Tb$_2$InGe$_2$ (P4/mbm) was studied in r2SCAN, where its atomic volume equals 23 Å3/atom. Experimentally, Tb2InGe2 (P4/mbm) has a volume of 22.50 Å³/atom (120 K, diffraction).
Within r2SCAN+rVV10, Ca$_2$SBr$_2$ (Pnma) is found to have an atomic volume of 26 Å3/atom.